DFT results

With PBEsol, we obtain for α-manganic oxide in Ia-3 a largest local spin magnetic moment μ_spin of 3.278 Bohr magnetons. Experimentally, Mn2O3 (Pbca) has an ordered moment of 3.1 μB (for Mn, 2 K, neutron powder diffraction). With HSE06, we obtain for TaVSe5 in I4mm a largest local spin magnetic moment μ_spin of 1.371 Bohr magnetons. Calculations on Cd2CrO4 in Pbam with PBE+U yield a largest local spin magnetic moment μ_spin of 2.140 Bohr magnetons. Calculations on Zr11VO24 in Pmm2 with r²SCAN yield a largest local spin magnetic moment μ_spin of 0.770 Bohr magnetons. Calculations on LiNi6Ag2F18 in P321 with r²SCAN yield a largest local spin magnetic moment μ_spin of 1.790 Bohr magnetons. With r²SCAN, we obtain for Mn2PI in R-3m a largest local spin magnetic moment μ_spin of 4.067 Bohr magnetons. With PBE+U, we obtain for Na3PdMnO4 in Cmcm a largest local spin magnetic moment μ_spin of 3.790 Bohr magnetons. With PBE+U, we obtain for pyrochlore Lu2Mn2O7 a largest local spin magnetic moment μ_spin of 3.170 Bohr magnetons. Calculations on CoZn5O6 in P3m1 (-1% biaxial strain in the (0001) plane) with PBEsol yield a largest local spin magnetic moment μ_spin of 2.510 Bohr magnetons, a strain energy of 1.682 meV/atom and a half-trace of the in-plane stress tensor (compression negative) of -2.142 GPa. Calculations on CdZnMn4O8 in F222 ((001) biaxial strain, ε = -1.5%) with PBEsol yield a largest local spin magnetic moment μ_spin of 3.032 Bohr magnetons, a strain energy of 3.105 meV/atom and a half-trace of the in-plane stress tensor (compression negative) of -2.754 GPa. With vdW-DF-cx, we obtain for Nb3MoS8 in P-6m2 a largest local spin magnetic moment μ_spin of 0.000 Bohr magnetons. Calculations on copper manganese tin sulfide (Cu2MnSnS4) in Fmm2 with r²SCAN yield a largest local spin magnetic moment μ_spin of 4.233 Bohr magnetons. Measurements on Cu2MnSnS4 (I-42m) find an ordered moment of 4.28 μB (for Mn, at 2 K, by neutron diffraction, on a single crystal).